Computed values

strontium platinum arsenide (Sr₂Pt₄As₃) (No. 119) | r2SCAN | volume: 21 Å³/atom
barium indium arsenide (Ba₃InAs₃) (No. 62) | r²SCAN+rVV10 | volume: 33 Å³/atom [experiment: volume 32.86 Å³/atom (diffraction)]